According to DFT (r2SCAN), monoclinic Ca3Au (No. 11) has a calculated E_gap of 0.00 eV. At the DFT (r2SCAN) level, orthorhombic Cu5Zn7Ga (No. 44) shows an imaginary part of the interband dielectric function at 0.5 eV of 98, an imaginary part of the interband dielectric function at 0.75 eV of 102, an imaginary part of the interband dielectric function at 1 eV of 95, an imaginary part of the interband dielectric function at 1.25 eV of 67, an imaginary part of the interband dielectric function at 1.5 eV of 48 and an imaginary part of the interband dielectric function at 2 eV of 25. At the r²SCAN+rVV10 level, Ag2Te2S5 (Ima2) shows a pressure derivative of the band gap of -15.0 meV/GPa, a calculated band gap volume deformation potential of 0.40 eV and a bulk modulus (K) of 26.9 GPa. At the DFT (r2SCAN) level, tetragonal Ca3Pd5Zn2 (No. 127) shows a ρλ along the worst axis of 19.0 ×10⁻¹⁶ Ω m². At the DFT (r2SCAN) level, YbAuAl (Pnma) shows a bulk modulus K of 86 GPa. At the DFT (r2SCAN) level, orthorhombic Si (elemental silicon) (No. 63) shows a calculated E_gap of 1.39 eV. In experiments on Si (diamond cubic, Fd-3m), the band gap is 1.1 eV. At the DFT (r2SCAN) level, Zn3Ga2Al3 (Immm) shows a bare Drude plasma energy of 10.89 eV, a smallest principal Drude plasma energy ħω_p of 10.11 eV, an energy of the lowest-lying plasmon of 14.30 eV, a plasmonic FOM (−Re ε/Im ε) at 633 nm of 1.2, a solar absorptance α_s (opaque) of 11 % and a daylight transmission at 10 nm thickness of 7 %. At the DFT (r2SCAN) level, rhombohedral ordered Nb3In0.5Ga0.5 (No. 148) shows a volume of 17.9 Å³ per atom. At the r²SCAN+rVV10 level, monoclinic Pb2HgO2IBr (No. 8) shows an effective mass of electrons along the crystallographic b axis of 0.44 m_e, a CB effective mass m_e* at 7° from the a* direction of 0.46 m_e and an electron mass 7° off the c-axis of 0.67 m_e. At the DFT (r2SCAN) level, tetragonal RhIr2 (No. 123) shows a Rh–Ir nearest-neighbor distance of 2.70 Å and a shortest Ir–Ir distance of 2.71 Å. At the hybrid DFT (HSE06) level, SrY2S4 (Pnma) shows a calculated E_g^dir of 2.76 eV and a calculated fundamental gap including spin–orbit effects of 2.76 eV. Measurements on it find a band gap of 3.1 eV (orthorhombic). At the r²SCAN+U level, rhombohedral Na2InPuI6 (No. 146) shows a volume of 42.4 Å³ per atom. At the r²SCAN+rVV10 level, rhombohedral Cu3GaTe4 (No. 160) shows a plasma frequency of 3.46 eV, a r.m.s. Fermi speed of 4.68 ×10⁵ m/s, a bulk resistivity × electron mean free path of 20.0 ×10⁻¹⁶ Ω m², a lowest plasma frequency ω_p of 2.73 eV, a maximum plasma frequency of 3.78 eV and a product of resistivity and electron mean free path along the most favourable axis of 16.9 ×10⁻¹⁶ Ω m². According to DFT (r2SCAN), tetragonal Ba2PdO2F2 (No. 139) has a net magnetization of 0.02 μB/atom. At the DFT (r2SCAN) level, tetragonal La6InSb (No. 123) shows an optical reflectivity R at 450 nm of 53 %, an optical reflectivity R at 550 nm of 63 %, an optical reflectivity R at 633 nm of 68 % and an optical reflectivity R at 650 nm of 69 %. According to DFT (r2SCAN), orthorhombic Ca3Pt2Zn (No. 62) has a Pt 5d orbital occupancy per atom of 9.5, a centroid of the occupied Pt 5d PDOS (E_F = 0) of -2.93 eV, a Zn 3d orbital occupancy per atom of 10 and a centroid of the occupied Zn 3d PDOS (E_F = 0) of -7.54 eV. At the DFT (r2SCAN) level, orthorhombic Fe6NiPt5 (No. 71) shows a volume of 13.5 Å³ per atom. At the r²SCAN + SOC level, trigonal Fr3K(TeO3)2 (No. 164) shows a valence-band spin splitting of 0.00 meV, a VB spin-splitting coefficient α of 0.00 eV Å, a conduction band spin-splitting energy of 0.00 meV and a coefficient α of the linear-in-k spin splitting in the conduction band of 0.00 eV Å. According to r²SCAN+rVV10, Hg2BrF3 (C2/m) has an electron effective mass in a direction tilted 10 degrees from the a axis of 0.23 m_e, an electron effective mass in a direction tilted 10 degrees from the perpendicular to the ab plane of 0.35 m_e and an effective mass of electrons along the crystallographic b axis of 0.44 m_e. According to DFT (r2SCAN), NdOs2Si2 (I4/mmm) has a colour parameter L* of 68, a CIE 1976 a* coordinate of 1, a colour coordinate b* of 2 and a CIE 1976 a,b chroma of 2. According to DFT (r2SCAN), rhombohedral MgRh2SnO6 (No. 146) has a pressure derivative of the band gap of 14.8 meV/GPa, a calculated band gap volume deformation potential of -3.00 eV, a calculated slope of the minimum direct gap vs. ln(V/V_0) of -3.01 eV and a bulk modulus (K) of 203 GPa. At the r²SCAN+U+rVV10 level, NaTlMnI6 (P312) shows a volume of 36.1 Å³ per atom. At the DFT (r2SCAN) level, orthorhombic YbYS3 (No. 63) shows an average Bader charge of Yb of 1.84 e, an average Bader charge of Y of 2.04 e and an average Bader charge of S of -1.29 e. At the DFT (r2SCAN) level, cubic VZn6 (No. 225) shows an E_f of -0.02 eV/atom.